First-principles data

WC gives spinel cadmium gallate (4 GPa) a polycrystalline shear modulus in the Voigt-Reuss-Hill approximation of 50.98 GPa, a modulus of elasticity (Hill average) of 140.1 GPa, a second-order elastic constant C11 of 217.8 GPa, a second-order elastic constant C12 of 168.8 GPa and a second-order elastic constant C44 of 82.90 GPa.
PET-OMat-S (machine-learned potential) predicts that Al2Bi3Ga (space group P3m1, trigonal) (fixed GaAl2Sb3 cell) has a polycrystalline shear modulus in the Voigt-Reuss-Hill approximation of 20.66 GPa, a modulus of elasticity (Hill average) of 55.63 GPa, a second-order elastic constant C11 of 89.01 GPa, a second-order elastic constant C12 of 50.40 GPa, a second-order elastic constant C13 of 39.21 GPa and a second-order elastic constant C33 of 106.6 GPa.
EAM (force field) predicts that L12-ordered CoPt3 has a polycrystalline shear modulus in the Voigt-Reuss-Hill approximation of 80.78 GPa, a modulus of elasticity (Hill average) of 221.3 GPa, a second-order elastic constant C11 of 356.6 GPa, a second-order elastic constant C12 of 246.0 GPa, a second-order elastic constant C44 of 104.1 GPa and a Poisson's ratio (Voigt–Reuss–Hill average) of 0.370. Experiment gives it a C11 of 297 GPa (L12 ordered (Cu3Au type), single crystal, 300 K, inelastic neutron scattering) and a C44 of 102 GPa (L12 ordered (Cu3Au type), single crystal, 300 K, inelastic neutron scattering).
PET-OMAD-S (machine-learned potential) gives TiZnCu (space group P6/mmm) a polycrystalline shear modulus in the Voigt-Reuss-Hill approximation of 59.14 GPa, a modulus of elasticity (Hill average) of 152.7 GPa, a second-order elastic constant C11 of 243.5 GPa, a second-order elastic constant C12 of 86.17 GPa, a second-order elastic constant C13 of 66.38 GPa and a second-order elastic constant C33 of 184.8 GPa.